Crystal & Space group & System & Theory & Remark & Result & experiment \\
\hline
B1 LiCl & - & - & PBE+D3 & - & atomic volume 17 Å³/atom & volume = 17.00 Å³/atom (diffraction) \\
Pt₂GeSi(1 0 0) & Pmma & 5.0 Å thick film & GGA-PBE & - & specific surface energy 0.6 J/m^2 & - \\
Re₃S₄Cl & P-1 & two-dimensional (2D) nanosheet, layer number N = 1 & HSE06@PBE & - & E_vac − E_VBM 7.2 eV & - \\
ZrHfS₃Se & P3m1 & neutral Se self-interstitial, 24-atom cell, chemical potentials of the pure elements & GGA-PBE & doubtful: it includes the strain energy of another functional's geometry & E_f 2.3 eV & - \\